Computed values

r2SCAN meta-GGA predicts that hexagonal Zr₄O₂N₃ [P6₃/mmc] has a volume of 12.4 Å³/atom. r2SCAN+rVV10 gives orthorhombic CsK₃Si₂As₄ [Pmma] a volume of 33.4 Å³/atom. r2SCAN meta-GGA gives tetragonal Zr₃₁SbO₆₄ [I4̄m2] a net moment of 0.00 μB/atom. r2SCAN meta-GGA predicts that the (101̄1) hexagonal ordered Zr₀.₅Ti₀.₅N surface [P6₃/mmc] has a work function of 3.46 eV. HSE06 hybrid DFT predicts that 2H-molybdenum ditelluride [P6₃/mmc] has a calculated least direct gap of 1.44 eV and a calculated band gap with spin-orbit coupling of 1.06 eV. Experiment gives it a smallest direct gap of 1.03 eV (room-temperature photoluminescence) and a band gap of 0.94 eV (room-temperature photoluminescence). r2SCAN meta-GGA gives the (010) orthorhombic Sc₃Ni₇B₂ surface [Cmmm] (treated as non-magnetic) a surface energy of 1.85 J/m2. learned potential, on a structure that it relaxed and DFT didn't gives the (001) surface of ScTiAsP [P4/nmm] (slab: large) an adsorption energy of H by a learned potential, on a structure that it relaxed and DFT didn't of 0.54 eV, an adsorption energy of CO by a learned potential, on a structure that it relaxed and DFT didn't of -0.75 eV and an adsorption energy of H less that of CO by a learned potential, on a structure that it relaxed and DFT didn't of 1.29 eV. r2SCAN+rVV10 gives rhombohedral Bi₈Mo₇Se₁₂S₁₄ [R3] a net moment of 0.00 μB/atom. r2SCAN meta-GGA predicts that Na2CaMn2V2SiO12 [I41/acd] has a shear modulus of 61 GPa and a Young's modulus of 155 GPa. r2SCAN meta-GGA predicts that monoclinic K₄Ta₂Se₉ [P2/c] has a calculated least direct gap of 2.05 eV. r2SCAN+U predicts that monoclinic strontium ferrate(VI) [P2₁/c] has an energy of formation of -1.68 eV/atom. r2SCAN meta-GGA gives the (20-1) surface of CoTi2Se4 [C2/m] an adsorption energy of H by r2SCAN of 0.78 eV, an adsorption energy of OH by r2SCAN of -0.56 eV and an adsorption energy of H less that of OH by r2SCAN of 1.34 eV. r2SCAN meta-GGA predicts that trigonal Sc₃Ti₁₃C₈ [P3̄m1] has a volume of 13.8 Å³/atom. optB86b-vdW predicts that tetragonal AlS₂ [P4̄m2] has a volume of 22.6 Å³/atom. r2SCAN meta-GGA gives monoclinic Be₂Sc₂Al₄O₁₁ [C2/c] a density of 3.63 g/cm³ and a cohesive energy of 6.48 eV/atom. r2SCAN+rVV10 predicts that orthorhombic Ba₄MgTeO₈ [Cmmm] has a bulk modulus of 99 GPa. r2SCAN meta-GGA gives RbGaS2 [C2/c] a density of 3.43 g/cm³, an energy above competing phases of -78 meV/atom and a cohesive energy of 3.62 eV/atom. r2SCAN meta-GGA predicts that tetragonal Ti₃Ni [P4₂/nbc] has a bulk modulus of 136 GPa. DFT-LDA gives tetragonal TiCuSi [P4/nmm] an energy of formation of -0.60 eV/atom. r2SCAN meta-GGA predicts that the (100) orthorhombic YPt₄Cu₆Au₂ surface [Immm] has a work function of 4.58 eV. r2SCAN meta-GGA predicts that the (010) triclinic Ga₂₇As₂₅N₂ surface [P1] has a surface energy of 0.86 J/m2. HSE06 hybrid DFT gives Cu2SiSe3 [Cc] a calculated band gap of 1.01 eV. r2SCAN meta-GGA predicts that monoclinic neodymium tantalate [P2₁/c] has a bulk modulus of 153 GPa. r2SCAN+U predicts that monoclinic La₂CoHfO₆ [P2₁/c] has a free energy of adsorbed OH of -0.04 eV, an overpotential of oxygen evolution of 0.45 V, a free energy of the step from OH to O of 1.63 eV and a distance from 1.6 eV of the free energy of the step from OH to O of 0.03 eV.